DFT results

Within DFT (PBEsol), MoAg (Cmmm) is found to have a ΔH_f of 0.48 eV per atom.

monoclinic Se5Te (C2) (under biaxial strain of -1.5% in the (010) plane) was studied in PBE+D3(BJ) (remark: doubtful), where its orientationally averaged effective hole mass (harmonic average) equals 0.162 mₑ.

pyrochlore-type Zr2La2O7 was studied in DFT (PBEsol), where its unit-cell parameter a equals 10.74 Å, its density equals 6.139 g/cm3 and its nearest-neighbor distance averaged over all atoms equals 2.159 Å. Experimentally, Zr2La2O7 (Fd-3m) has a = 10.793 Å (298 K) and a density of 6.0941 g/cm³ (pyrochlore, ceramic, theoretical density from XRD cell, X-ray lattice parameter).

tetragonal In2NP (P-4m2) was studied in PET-OMAD-S (machine-learned potential), where its C44 equals 40.78 GPa.

Within PET-OMAD-S (machine-learned potential), In4Al2P5As (Pm) is found to have a modulus of rigidity (Hill average) of 31.93 GPa and an E_VRH of 82.85 GPa.

Within LAK, monoclinic BiSbTe3 (Cm) (Cm configuration, 48% heteroatomic pairs) (remark: doubtful: it includes the strain energy of another functional's geometry) is found to have a relative energy taking the Cm atomic ordering with 41% unlike-species pairs as zero of 1.145 meV/atom.

Within WC, an ultrathin sheet of CrSBr (+2.4% in-plane uniaxial strain perpendicular to the shortest lattice vector) is found to have a maximum site-projected spin moment of 3.263 μ_B.

Within MACE-MPA-0 (machine-learned potential), monoclinic HfGeSiO6 (P2) (remark: without LO-TO splitting) is found to have a highest optical phonon frequency at Γ of 997 cm⁻¹.

LiCr2O4 (Fd-3m) (on the lattice of LiMo2O4) was studied in DFT (LDA), where its net spin moment equals 0.71 μB per atom.

Within DFT (r2SCAN), tetragonal Co2TiZrP2 (P-4m2) is found to have a ΔH_f of -1.01 eV per atom.

beta-MoB2 (R-3m) was studied in DFT (PBE), where its density equals 7.098 g/cm3, its nearest-neighbor distance averaged over all atoms equals 1.936 Å, its unit-cell parameter a equals 3.016 Å, its c lattice constant equals 20.95 Å and its minimum pair distance r_min around Mo sites equals 2.217 Å. In experiments on it, the density is 7.12 g/cm³ (rhomb) and a = 3.008, c = 20.886 Å (powder, 300 K, X-ray diffraction).

orthorhombic PtSi (at 3 gigapascals) was studied in DFT (PBEsol), where its lowest q = 0 optical phonon frequency ν_opt (minus sign if imaginary) equals 17.67 cm⁻¹.

In2GaAlAs2P2 (Pmm2) (+4.5% shear strain between [100] and [010]) was studied in PBE+D3(BJ), where its orientationally averaged effective hole mass (harmonic average) equals 0.165 mₑ.

Within PBE0, monoclinic Cu7InO4 (P2/m) (under biaxial strain of -1.5% in the (100) plane) is found to have a calculated energy gap of 1.69 eV.

Within DFT (PBE), tetragonal SnHfSi2O8 (I-4m2) (remark: doubtful: it includes the strain energy of another functional's geometry) is found to have a ΔH_f of -2.57 eV per atom.

tetragonal InGa2PAs2 (I-4m2) was studied in HSE06@PBE, where its calculated energy gap equals 1.12 eV.

Within HSE06@PBE, monoclinic NbLaBa2O6 (C2/m) (under biaxial strain of -1% in the (100) plane) is found to have a calculated minimum direct band gap of 5.171 eV.

tetragonal Cu2Ni (I4/mmm) was studied in DFT (PBE), where its mean carrier speed at the Fermi energy equals 4.984 10⁵ m/s.

tetragonal SnHfSr2O6 (P4/mmm) (at 2.5 gigapascals) was studied in DFT (PBEsol), where its calculated energy gap equals 3.72 eV.

Na2F3 (R-3c) was studied in WC (remark: doubtful: it relaxed to a cell whose proportions differ from the given one's by over 8%), where its ΔH_f equals -2.15 eV per atom.

monoclinic NbO2 (C2/m) (under biaxial strain of +1.2% in the (100) plane) was studied in DFT (r2SCAN) (remark: doubtful: the gap is so narrow that the bands may be crossed or inverted), where its calculated minimum direct band gap equals 0.384 eV.

Within PBE+U, Li4Fe2OF8 (Cc) is found to have a maximum site-projected spin moment of 4.340 μ_B.

HfPdGe (P4/nmm) was studied in PET-MAD-S 1.6 (machine-learned potential), where its mean atomic volume equals 18.3 A^3/atom.

Within PET-OMat-S (machine-learned potential), rhombohedral SrBa3Si8 (R32) (under biaxial strain of -0.8% in the (11-20) plane) is found to have an E_strain of 1.021 meV/atom and a half-trace of the in-plane stress tensor (compression negative) of -0.809 GPa.